Calculated properties

B2 AlIr by LDA+SOC => Fermi-surface average of vF 3.914 10⁵ m/s
Al2KRbF8 (space group Cmmm, orthorhombic) by HSE06+D3(BJ) => calculated energy band gap 9.4 eV
ZrHfO4 (space group P21/c, monoclinic), strained +1.12% in shear between [001] and [010] by LDA => average nearest-neighbor distance 2.064 Å, shortest Hf–X distance (X in the first shell) 2.057 Å, maximum first-shell Hf–neighbour separation r_max 2.074 Å
CuAu-ordered GaInP2 by LDA (remark: without LO-TO splitting) => highest optical phonon frequency at Γ 347 cm^-1; vs measured: GaInP2 (alloy, F-43m): highest zone-centre phonon = 372 cm⁻¹ (infrared transmission)
InGaSb2 (space group P3m1, trigonal) by PET-OMAD-S (machine-learned potential) => lowest zone-centre optic mode frequency (negative when imaginary) 28.76 cm^-1
ZrVSiN (space group R3m) by LDA => ΔEf -1.0 eV atom⁻¹
ZnMgSe2 (space group R3m, rhombohedral) by HSE06@PBE => calculated energy band gap 2.5 eV
SnSi3O8 (space group C2/m, monoclinic) by GGA-PBE => mean atomic volume 9 Å³ per atom